{"compound": "RbF·H2O", "space_group": "Pnma", "method": "r²SCAN", "atomic volume [Å3/atom]": 13.8}
{"compound": "Rb3GeSe3", "space_group": "C2/m", "method": "r2SCAN+rVV10", "atomic volume [Å3/atom]": 34.0}
{"compound": "KPbNiF6", "space_group": "P312", "method": "r2SCAN+U", "atomic volume [Å3/atom]": 17.4}
{"compound": "Y2Ru5InB2", "space_group": "P4/mbm", "method": "r²SCAN", "atomic volume [Å3/atom]": 14.7}
{"compound": "Ti5Ge3", "space_group": "I4/mcm", "method": "r²SCAN", "atomic volume [Å3/atom]": 16.1, "measured": "Ti5Ge3 (P63/mcm): volume 16.06 Å³/atom (diffraction)"}
{"compound": "FrInSe2O8", "space_group": "P-3", "method": "r²SCAN", "atomic volume [Å3/atom]": 18.1}
{"compound": "Mn4ZnSnC2", "space_group": "P-6m2", "method": "r²SCAN", "atomic volume [Å3/atom]": 12.5}
{"compound": "Ag2Zr3", "space_group": "I4/mmm", "method": "r²SCAN", "atomic volume [Å3/atom]": 20.6}